clean W(110), reaction Mo(PhEt)2 → C16H19Mo* + H* (by C-H scission; Mo(PhEt)2 = bis(ethylbenzene)molybdenum), 1.13 nm² cell; optB88-vdW//r2SCAN+rVV10 (remark: r2SCAN+rVV10 missed its lab check on barriers; a structure isn't fully relaxed; crowded by its periodic images); ΔETS (vs. separated reactants) -2.89 eV
nickel monoaluminide (301) surface in #221, unreconstructed, vicinal to Al-ended (100), lowest-energy edge termination in PBEsol at midway chemical potentials, whose least coordinated atom is Al with 8 neighbours, with 0.5 fewer Al atoms per period than the crystal and its terraces would have; GGA-PBEsol (remark: not checked against measurements); workfunction 4.3 eV [observed: NiAl (Pm-3m): work function 4.8 eV (single crystal, (110) face)]
low-density amorphous structure of InGaZnO₄ at 5.24 grams per cubic centimetre, In atom (bonded to 4 O; to 5 O without the defect; 2.39 Å from the defect) at an O vacancy (charge +2; the missing O was bonded to 2 In and 2 Zn; nearest metals In at 2.4 Å, Zn at 2.4 Å, Zn at 2.5 Å, In at 2.7 Å and Ga at 3.4 Å); HSE06 on r2SCAN geometries (remark: such values missed their lab check, which had only other elements; a learned potential made the glass); C_Q (e²qQ/h) of ¹¹⁵In -269 MHz
gas-phase ion-pair formation e⁻ + GaMe2(SiH3) → GaMe2⁺ + SiH3⁻ + e⁻; ωB97M-V//ωB97X-D3(BJ) (remark: not checked against measurements); thermochemical threshold at 0 K 7.40 eV
amorphous Ga₂O₃, O atom (neighbours Ga at 1.82 Å (which has 4 O), Ga at 1.88 Å (4 O), Ga at 1.98 Å (5 O); 2.35 Å from the defect) at interstitial H (charge 0; as unbonded H; nearest metals Ga at 2.4 Å, Ga at 2.7 Å, Ga at 2.8 Å, Ga at 2.9 Å and Ga at 3.0 Å); LAK on r2SCAN geometries (remark: a learned potential made the glass; this form is never the stable one in HSE06); integrated s spin density within the atom's PAW sphere 0.005 electrons; l = 1 projected spin population in the atom's PAW augmentation sphere 0.050 electrons
methylated a-SiO₂ slab modeling SiOCH, bearing 2.8 Si-CH₃ groups and 1.4 OH groups per nm², reaction EtOH → OEt* + H* (by O-H scission, opening one of the surface's Si-O bonds; EtOH = ethanol), 1.45 nm² cell; r2SCAN+rVV10 (remark: one patch of a glass that a learned potential made; the slab may have a lower form); dTS(H–O) of the bond formed in the reaction 1.21 Å; dTS(O–Si) of the bond formed in the reaction 1.75 Å; O–H separation at the saddle point for the bond that breaks 1.20 Å; O–Si separation at the saddle point for the bond that breaks 1.87 Å; lower limit of the transition-state imaginary frequency 1053 1/cm
rearranged, fluorinated (101̄0) surface of wurtzite ZnO with fluorine on it, after exchange of 2.2 oxygen atoms per square nanometer for 2 F each, reaction O(surface) + F2(g) → 2 F(surface) + 1/2 O2(g), 1.34 nm² cell; HSE06//r2SCAN+rVV10 (remark: not checked against measurements; a rebuilt layer, which a real surface needn't reach); mean energy change of the reaction on going from zero to this coverage -4.46 eV
reactant complex of the gas-phase abstraction Ir(EtCp)(chd) + CH3 → Ir(cyclo[C(CH2CH2)CHCHCHCH])(chd) + CH4, doublet; chd: 1,3-cyclohexadiene; ωB97M-V//ωB97X-D3(BJ) (remark: not checked against measurements); H − H(separated reactants) at 298 K -4.3 kJ mol⁻¹